Computed values

formula & symmetry & system & functional & result & lab value \\
\hline
tetragonal Au₂ZnSiSe₄ & I4̄ & - & r²SCAN+rVV10 & energy of formation -0.27 eV per atom & - \\
orthorhombic TiNaCsSe₃ & Cmcm & - & r²SCAN+rVV10 & volume 29.8 Å³ per atom & - \\
monoclinic PdCu₂Cs₄S₆ & C2/m & - & DFT-r2SCAN & density 3.70 g/cm³; energy above competing phases 45 meV/atom; cohesive energy 3.34 eV/atom & - \\
tetragonal BiPb₂In & P4/mmm & - & DFT-r2SCAN & net moment 0.00 μB per atom & - \\
rhombohedral Mg₂YSbO₆ & R3 & - & DFT-r2SCAN & calculated band gap 4.25 eV & - \\
ThCr2Si2-type Ru₂BaAs₂ & I4/mmm & - & DFT-r2SCAN & plasma energy in r2SCAN 2.98 eV; resistivity at 300 K of a square wire 8 nm wide in r2SCAN 51.2 μΩ cm; phonon-limited resistivity at 77 K by Ziman's formula in r2SCAN 4.89 μΩ cm; rise of the phonon-limited resistivity with temperature at 300 K in r2SCAN 0.36 % per K; Drude lifetime of the electrons at 300 K in r2SCAN 19.3 fs; ratio of the highest to the lowest resistivity by direction 1.62 & - \\
orthorhombic Ti₂DyNaO₆ & Pmc2₁ & - & DFT-r2SCAN & electronic permittivity by r2SCAN 5.28 & - \\
monoclinic Th₂SiN₄ & P2₁/m & - & DFT-r2SCAN & calculated band gap 2.67 eV & - \\
rhombohedral AlSCl₇ & R3m & - & r²SCAN+D4 & field gradient Vzz at Cl 40.78 10²¹ V/m²; asymmetry η of the gradient at Cl 0.02; quadrupole resonance frequency of ³⁵Cl 40.28 MHz; quadrupole coupling of ³⁵Cl 80.56 MHz & - \\
Cu3Au-type Zn₃Ti & - & - & DFT-r2SCAN & volume 14.6 Å³ per atom & volume 15.20 Å³/atom (diffraction) \\
hexagonal Sc₄NaSe₅ & P6₃/mmc & - & r²SCAN+rVV10 & energy of formation -1.85 eV per atom & - \\
PtGaAl & P42/mmc & - & DFT-r2SCAN & net moment 0.00 μB per atom & - \\
MgZnTh2N4 & Pmc21 & - & DFT (LDA) & energy of formation -1.37 eV per atom & - \\
tetragonal SnMo₂Ti & I4/mmm & - & DFT-r2SCAN & volume 16.9 Å³ per atom & - \\
cubic Ir₂TiMg & Fm3̄m & - & DFT (LDA) & net moment 0.00 μB per atom & - \\
SrSn3F8 & P4mm & - & DFT-HSE06 & calculated band gap 3.90 eV & - \\
triclinic BaGeO₃ & P1̄ & - & r²SCAN+rVV10 & energy of formation -2.54 eV per atom & - \\
Chevrel phase Mo₆InS₈ & - & - & DFT-r2SCAN & volume 18.6 Å³ per atom & - \\
monoclinic AuAgCs₃I₅ & Cc & - & DFT-r2SCAN & density 4.89 g/cm³; energy above competing phases 51 meV/atom; cohesive energy 2.59 eV/atom & - \\
trigonal Mo₂TeO₈ & P3̄m1 & - & QSGW & least direct gap by QSGW 4.77 eV & - \\
orthorhombic Tl₃OBr & Pnma & spin-restricted & r²SCAN+rVV10 & energy of formation -0.61 eV per atom & - \\
tetragonal Ba₂Sb & I4/mmm & - & DFT-PBEsol & rise of the phonon-limited resistivity with temperature at 300 K 0.34 % per K & - \\
Ti2Nb & P-3m1 & - & DFT-r2SCAN & net moment 0.00 μB per atom & - \\
KIO3 & R3c & - & DFT-r2SCAN & largest coupling of a longitudinal thickness vibration 46.9 %; largest longitudinal piezoelectric strain coefficient 73.3 pC/N; largest longitudinal piezoelectric stress coefficient 1.36 C/m²; largest transverse coefficient e31,f of a clamped film 0.58 C/m²; largest longitudinal piezoelectric voltage coefficient 435.4 mV m/N; largest harvesting figure e31,f²/ε 2.2 GPa & - \\
hexagonal AlGa & P6₃/mmc & - & linear response in PBEsol & electron-phonon coupling λ 0.75 & - \\
monoclinic ZrO₅S & C2/c & element: O & r²SCAN, initial state alone & mean initial-state estimate of the O 1s binding energy 527.58 eV; range of the initial-state estimates of O 1s over the sites 2.32 eV & - \\
tetragonal Ru₂SrGe₂ & I4/mmm & - & anisotropic Eliashberg theory in PBEsol & superconducting temperature by anisotropic Eliashberg theory 0.0 K & - \\
BiScO2Br2 & Pmma & - & r²SCAN+rVV10 & volume 19.7 Å³ per atom & - \\
Rb6OSe2 & P-3 & - & HSE06+D3 & calculated least direct gap 2.87 eV; density 4.12 g/cm³ & - \\
monoclinic GaPN₂ & Cc & - & DFT-HSE06 & calculated band gap 2.99 eV & - \\
Zn2Ge2AsP3 & Fmm2 & - & r²SCAN+D4 & density 4.55 g/cm³; energy above competing phases 31 meV/atom & - \\
tetragonal Sn₂Sc & I4₁/amd & - & DFT-r2SCAN & share of sunlight that a flat surface absorbs 35 %; plasmonic quality −ε1/ε2 at 633 nm 0.21; reflectance at 633 nm 61 %; transmittance of daylight through a film 10 nm thick 21 %; contrast of the reflectance between polarisations at 633 nm 6 points; ratio of the second-greatest to the greatest of the three principal plasma energies 1 & - \\